Computed values

According to r2SCAN+D3(BJ), BeHg3Te4 (Amm2) has a theoretical band-gap energy of 0.23 eV.
At the r2SCAN meta-GGA level, monoclinic LiCu2SbS4 (Pc, monoclinic) shows a theoretical band-gap energy of 0.32 eV.
At the HSE06 hybrid DFT level, orthorhombic InGaNSb (Pmn21, orthorhombic) shows a theoretical band-gap energy of 0.00 eV.
According to vdW-DF3-opt1, the (010) orthorhombic CaPb2Te3 surface (Immm, orthorhombic) (9.6 Å film) has a theoretical band-gap energy of 1.04 eV.
According to HSE06 hybrid DFT, the (10-10) hexagonal Zr3CoAl3Sn2 surface (P-62m, hexagonal) (12.1 Å film) has a theoretical band-gap energy of 0.00 eV.
According to vdW-DF2, the (100) surface of RhNi3 (I4/mmm) (7.1 Å film) has a theoretical band-gap energy of 0.00 eV.
According to HISS, the (110) surface of VN (I41md) (4.7 Å film) has a theoretical band-gap energy of 1.39 eV. As measured, bulk VN (NaCl type, Fm-3m) has a band gap of 0 eV (a metal, no gap).
According to rMS-RPBEl, hexagonal TiCrP (P-62m, hexagonal) has a theoretical band-gap energy of 0.00 eV.
According to HISS, trigonal SrZnO2 (P3121, trigonal) has a theoretical band-gap energy of 4.67 eV. As measured, SrZnO2 (Pnma) has a band gap of 3.95 eV (nanostructure, optical absorption edge).
At the HSE06 hybrid DFT level, the (101) tetragonal ZrV2Ga4 surface (I4/mmm, tetragonal) (8.0 Å film) shows a theoretical band-gap energy of 0.00 eV.
At the BEEF-vdW level, tetragonal ErAu4 (I4/m, tetragonal) shows a theoretical band-gap energy of 0.00 eV.
According to HSE12, a (100) film of CaAl2Te4 (about 12 Å thick (on the ordered crystal's own axes), with S for the outermost Te) has a theoretical band-gap energy of 2.96 eV.